Simulation summary

| crystal | symmetry | functional | result | measured |
|---|---|---|---|---|
| Rb2PuI4Br2 | C2/m | r2SCAN+U | volume 43.1 Å³/atom | - |
| UVSe3 | Pnma | r2SCAN | nearest neighbours (V–Se) 2.57 Å; nearest neighbours (U–Se) 2.82 Å | - |
| Mo2NiB2 | P4/mbm | r2SCAN | volume 10.3 Å³/atom | Mo2NiB2 (Immm): volume 10.23 Å³/atom (diffraction) |
| Sr2Zn2Ga | C2/c | r2SCAN | mean Bader basin volume (Sr) 21.6 Å³; mean Bader basin volume (Zn) 26.8 Å³; mean Bader basin volume (Ga) 31.6 Å³ | - |